PBEsol run on N₂SSn₂ (P6₃/mmc) finished: atomic volume = 14.9 Å³ per atom
PBE+rVV10L run on fcc Cu finished: atomic volume = 11.8 Å³ per atom; vs measured: volume = 11.81 Å³/atom (diffraction)
MACE-MPA-0 (machine-learned potential) run on TiPtSi (Pnma) finished: atomic volume = 15.0 Å³ per atom
r2SCAN run on MoNSiZr (R3m) finished: atomic volume = 14.3 Å³ per atom
r2SCAN+D3(BJ) run on ClH (I4mm), P = 4 GPa (remark: doubtful) finished: atomic volume = 14.7 Å³ per atom; vs measured: ClH (Cmc21) at ambient pressure: volume = 19.77 Å³/atom (diffraction)
RPBE run on Ru (Fm-3m) finished: atomic volume = 14.0 Å³ per atom; vs measured: Ru (P63/mmc): volume = 13.57 Å³/atom (diffraction)
PBE run on NiAs-type PdSb finished: atomic volume = 21.1 Å³ per atom; vs measured: volume = 20.10 Å³/atom (diffraction)
r2SCAN run on C₃Si₅ (P4̄3m), P = 2 GPa finished: atomic volume = 12.4 Å³ per atom
PBEsol run on B₂Mo (P6₃/mmc) finished: atomic volume = 9.0 Å³ per atom; vs measured: B2Mo (P6/mmm): volume = 8.14 Å³/atom (diffraction)
PBE run on CGe₂O₆ (C2) finished: atomic volume = 11.7 Å³ per atom
rev-vdW-DF2 run on TiBNP (P-6m2) finished: atomic volume = 12.1 Å³ per atom
PBEsol run on Mn₃ReZn₄ (P4/mmm) finished: atomic volume = 13.2 Å³ per atom
PBE run on CGePb₂ (P4̄m2) finished: atomic volume = 26.1 Å³ per atom
PBE run on As₂ErNi₄ (P4₂/mnm) finished: atomic volume = 14.0 Å³ per atom; vs measured: volume = 13.98 Å³/atom (diffraction)
r2SCAN run on Cu₂GaInO₄ (P3̄m1) finished: atomic volume = 12.3 Å³ per atom
SevenNet-0 (machine-learned potential) run on C₂SiTi (P6₃mc) finished: atomic volume = 11.8 Å³ per atom
SevenNet-0+D3(BJ) (machine-learned potential) run on chalcopyrite AgGaS₂ (I4̄2d), I4̄2d symmetry prior to optimization finished: atomic volume = 21.2 Å³ per atom; vs measured: volume = 21.15 Å³/atom (diffraction)
PBEsol run on InGa2AsSb2 (P3m1) finished: atomic volume = 28.6 Å³ per atom
PET-MAD-S 1.6 (machine-learned potential) run on ordered W₀.₅Mo₀.₅Al₅ (P312), uniaxially strained by -0.5% along [11̄00] finished: atomic volume = 15.0 Å³ per atom
GFN1-xTB (tight binding) run on diamond cubic Si (Fd-3m), at 1.5 GPa finished: atomic volume = 21.6 Å³ per atom; vs measured: Si (Fd-3m) at ambient pressure: volume = 20.02 Å³/atom (298 K, diffraction)
PBE run on Ni₃Si (Pm3̄m) finished: atomic volume = 10.8 Å³ per atom
r2SCAN run on KF (Fm-3m), at 5 GPa finished: atomic volume = 16.9 Å³ per atom; vs measured: KF (Fm-3m) at ambient pressure: volume = 19.11 Å³/atom (diffraction)
PBEsol run on L10 CoNi (P4/mmm) finished: atomic volume = 10.4 Å³ per atom
PET-OMAD-S (machine-learned potential) run on HfO₆Sn₂Zr (R3m), P = 6 GPa finished: atomic volume = 13.6 Å³ per atom